First-principles data

| Compound | Symmetry | Case | Theory | Remark | Result | expt. |
|---|---|---|---|---|---|---|
| SnSiO<sub>4</sub> | - | (010) thin film, thickness ≈ 10 Å, indexed as {110} in the underlying tetragonal cell, Se substituted for the outermost O | PBE | - | average nearest-neighbour interatomic distance 1.914 angstrom; geometric thickness (center to center of the outermost atoms) 10.49 angstrom; nearest-neighbour distance from a substitution site to the rest of the slab 2.502 angstrom | - |
| Al<sub>8</sub>Te<sub>2</sub>Se<sub>3</sub>S<sub>3</sub> | Cm | nanosheet, 2-layer-thick film | HSE06@PBE | - | calculated E<sub>g</sub>^dir 1.998 eV | - |
| SrZrPd<sub>4</sub>Ga<sub>4</sub> | Cmm2 | point defect Pt<sub>Pd</sub> (site 2 of 3), 1/12 substitution | PBE | - | substitutional energy -0.43 eV | - |
| trirutile MgTa<sub>2</sub>O<sub>6</sub> | - | - | LDA | - | calculated band gap 2.85 eV | band gap = 4.28 eV (absorption edge in optical transmission) |
| ZnSe | - | (10-10) thin film, ≈10 Å thick, Se → O substitution at the outermost Se sites | PBEsol | - | IP 5.45 eV | - |
| AsP | - | (11-20) thin film, ≈9 Å thick, As → Sb substitution at the outermost As sites | revPBE | doubtful: the cells may differ in a second way, such as a distortion that only some of them made, so their differences needn't come from the stated change | average DOS within approximately ±0.2 eV of the Fermi level 0.127 states/eV per atom | - |
| MgTe | Fm-3m | neutral Mg vacancy, 54-atom cell, Te-rich | PBE | - | formation energy E<sub>f</sub> 0.95 eV | - |
| hexagonal WSi<sub>2</sub>(0001) surface | P6<sub>2</sub>22 | thickness t = 8.8 Å | PBEsol | - | calculated band gap 0.00 eV | WSi2 (hexagonal, P6222): band gap = 0.4 eV (film, from temperature dependence of resistivity, resistivity versus temperature) |
| MgHg4S5 | R3m | (11-20) surface, 8.4 Å film | PBE | - | calculated E<sub>g</sub>^dir 1.045 eV | - |
| Al<sub>2</sub>PAs(11-20) surface | R3m | thickness t = 3.9 Å | PBE+D3(BJ) | - | IP 5.82 eV | - |
| Al<sub>2</sub>Cu(010) surface | Cmcm | thickness t = 17.5 Å | EAM (force field) | - | surface energy σ 1.34 J m⁻² | - |
| rhombohedral Bi(11-20) surface | - | thickness t = 6.9 Å | LDA | - | IP 4.73 eV | - |
| D019 Fe3Ga | P63/mmc | (0001) surface, 6.2 Å film | PBE | - | calculated band gap 0.00 eV | - |
| SrPtAs | P6<sub>3</sub>/mmc | - | RPBE | - | average DOS within approximately ±0.4 eV of the Fermi level 0.528 states/eV per atom | - |
| Al<sub>3</sub>InN<sub>4</sub> | Pm-3m | point defect Pb<sub>In</sub>, 1/4 substitution | PET-OMat-S (machine-learned potential) | - | substitutional energy 3.34 eV | - |
| L11 PtCu(10-10) surface | - | thickness t = 4.7 Å | BLYP | - | vacuum work function 4.98 eV | - |